Calculated properties

Task: estimate the PBE0 result for Ag2Nb(S2)(P2S6) [Pnma].
Answer: V/N 21.9 A^3/atom
Experimentally, it has a volume of 20.92 Å³/atom (diffraction).

Task: estimate the PBEsol result for tetragonal caesium superoxide.
Answer: V/N 22.3 A^3/atom
As measured, CsO2 (I4/mmm) has a volume of 24.55 Å³/atom (diffraction).